Computed values

Compound & Space group & Case & experiment & Functional & Remark & Calculated bandgap energy [eV] \\
\hline
NaLaSnSe$_4$ & P2$_1$, No. 4 & - & - & hybrid DFT (HSE06) & - & 2.5 \\
delafossite CuInO$_2$ & R$\bar{3}$m, No. 166 & - & - & hybrid DFT (HSE06) & - & 1.7 \\
LiScO2 & I41/amd & - & - & an optimally tuned hybrid & - & 6.7 \\
NaMo$_2$S$_4$ & P2/c, No. 13 & - & - & DFT (r2SCAN) & - & 0.0 \\
WOSCl & C2 & start: r²SCAN & - & GW (G0W0 from r²SCAN) & - & 1.9 \\
NaInI$_4$ & Pmn2$_1$, No. 31 & - & - & hybrid DFT (HSE06) & - & 3.2 \\
Ca2MgWO6 & R3 & - & - & DD-r²SCANH with spin-orbit coupling & - & 5.8 \\
NaLiUO$_4$ & Pnma, No. 62 & - & - & hybrid DFT (HSE06) & - & 4.0 \\
Ba2ZrTiO6 & Fm-3m & - & Ba2ZrTiO6 (alloy, Pm-3m): band gap 3.3 eV (diffuse reflectance) & hybrid DFT (HSE06) & - & 3.9 \\
CaNH & P4/nmm, No. 129 & - & - & hybrid DFT (HSE06) & - & 3.2 \\
AgCd & Pnma, No. 62 & - & AgCd (Pm-3m): band gap 0 eV (metallic, no gap) & DFT (r2SCAN) & - & 0.0 \\
Tm$_2$Ir$_3$Al & P6$_3$/mmc, No. 194 & - & - & DFT (r2SCAN) & 4f levels left out & 0.0 \\